First-principles data

PBE run on Cu2CdSiS4 (Pmn21) finished: heat of formation = -0.52 eV/atom
r2SCAN run on beta-PbF2 finished: heat of formation = -2.56 eV/atom [experiment: formation enthalpy = -676.13 kJ/mol, or -2.3359 eV/atom (beta)]
revTPSS run on cubic SrTiO3 (Pm-3m) finished: heat of formation = -3.23 eV/atom [experiment: formation enthalpy = -1653 kJ/mol (perovskite, galvanic cell measurements)]
PBE run on Bi12GeO20 (I23) finished: heat of formation = -1.25 eV/atom
LDA run on hexagonal Mn3Ge (P63/mmc) finished: heat of formation = -0.02 eV/atom
HSEsol run on orthorhombic BiO(IO3) (Pca21) finished: heat of formation = -0.72 eV/atom
PBE+D3 run on spinel MgCr2O4 finished: heat of formation = -2.25 eV/atom [experiment: formation enthalpy = -1783.6 kJ/mol (picrochromite, 298.15 K)]
HSEsol run on orthorhombic CrOCl (Pmmn) finished: heat of formation = -2.00 eV/atom [experiment: formation enthalpy = -139 kcal/mol]
PBE+D3 run on orthorhombic CeNiC2 (Amm2) finished: heat of formation = -0.22 eV/atom
rVV10 run on trigonal LiCaAlF6 (P-31c) finished: heat of formation = -3.74 eV/atom
r2SCANh run on Pr3Ga3Ge2O10S3 (P-62c) finished: heat of formation = -2.38 eV/atom
rev-vdW-DF2 run on triclinic Pb2V2O5(SeO3)2 (P-1) finished: heat of formation = -1.68 eV/atom
MS2 run on Tm2S3 (Ia-3) finished: heat of formation = -2.21 eV/atom
r2SCAN+D4 run on orthorhombic RbY(TeO3)2 (Pnma) finished: heat of formation = -2.07 eV/atom
PBE0 run on orthorhombic Li2SiO3 (Cmc21) finished: heat of formation = -2.64 eV/atom [experiment: formation enthalpy = -1648.1 kJ/mol, or -2.8469 eV/atom (298 K)]
HSEsol run on orthorhombic SiSe2 finished: heat of formation = -0.52 eV/atom [experiment: formation enthalpy = -180 kJ/mol (298 K, thermochemical tables)]
RPA run on orthorhombic TiB (Pnma), r2SCAN-optimized structure (remark: from hcp Ti) finished: heat of formation = -0.84 eV/atom [experiment: formation enthalpy = -160.25 kJ/mol (298 K)]
BEEF-vdW, with its ensemble's spread run on PtCu3 (Pm-3m) finished: heat of formation = -0.14 eV/atom [experiment: formation enthalpy = -43.2 kJ/mol]
SCAN run on orthorhombic PdS2 (Pbca) finished: heat of formation = -0.35 eV/atom [experiment: formation enthalpy = -78 kJ/mol (give or take 0.044, at 298 K)]
optB86b-vdW run on β-NaFeO2-type ZnGeN2 finished: heat of formation = -0.32 eV/atom
SCAN run on tetragonal TlS (I4/mcm) finished: heat of formation = -0.26 eV/atom [experiment: formation enthalpy = -52.72 kJ/mol, or -0.2732 eV/atom (298 K)]
revPBE+D3 run on monoclinic KB3O5 (P21/c) finished: heat of formation = -2.35 eV/atom [experiment: K2B6O10 (phase not stated): formation enthalpy = -1107.4 kcal/mol (polycrystal, 298 K, solution calorimetry)]
LDA run on rhombohedral LaIr3 (R-3m) finished: heat of formation = -0.49 eV/atom
r2SCAN+rVV10 run on alpha-GaF3 finished: heat of formation = -2.94 eV/atom [experiment: formation enthalpy = -1163 kJ/mol (hexagonal)]